DFT results

a learned potential, at 300 K with vibrations, on a structure that the potential relaxed and DFT didn't gives PdIr₄Mg₂SiB₂ [P4/mbm, #127] a vibrationally corrected equilibrium volume at 300 K (machine learning interatomic potential) of 12.67 Å³/atom.
r2SCAN+rVV10 predicts that MgCuCsTe₂ [I4̄m2, #119] has a bulk modulus of elasticity of 27 GPa, a shear elastic modulus of 16 GPa and a Young's modulus (Y) of 40 GPa.
r2SCAN+rVV10 gives ZnCaSi₂ [Cmcm, #63] a D_calc of 3.60 g/cm³, a cohesive energy of 3.75 eV atom⁻¹ and a DOS(E_F) of 0.229 per eV per atom.
r2SCAN+rVV10 gives AgCuLa₂I [P6̄m2, #187] a D_calc of 6.60 g/cm³, an energy above the convex hull of competing phases of 51 meV per atom, a cohesive energy of 4.07 eV atom⁻¹ and a DOS(E_F) of 0.75 per eV per atom.
DFT (r2SCAN) predicts that Ca3UO6 [P21/c] has a D_calc of 5.34 g/cm³, an energy above the convex hull of competing phases of 25 meV per atom and a cohesive energy of 6.27 eV atom⁻¹.
DFT (r2SCAN) gives Al₂YSi₂ [P3̄m1, #164] a volume of 20.0 Å³/atom. Measurements on Al2YSi2 (P-3m1) find a volume of 20.06 Å³/atom (diffraction).
r2SCAN+rVV10 predicts that Mg₅SrSbAs₃ [P3m1, #156] has a volume of 24.1 Å³/atom.
hybrid DFT (HSE06) predicts that LiCsTe [P4/nmm, #129] has a formation energy per atom of -1.20 eV atom⁻¹.